{"formula": "CaLa2ZrO6", "sg": "P21", "xc": "r²SCAN", "energy of formation [eV/atom]": -3.59}
{"formula": "TlPtAuS2", "sg": "Pnma", "xc": "r²SCAN+rVV10", "net moment [μB/atom]": 0.00}
{"formula": "ordered Sn0.25Si0.75S2", "sg": "P1", "xc": "r²SCAN+rVV10", "computed band gap [eV]": 2.93}
{"formula": "LaNbO4", "sg": "I41/a", "xc": "r²SCAN", "volume [Å³/atom]": 14.2, "expt.": "LaNbO4 (C2/c): volume 13.85 Å³/atom (diffraction)"}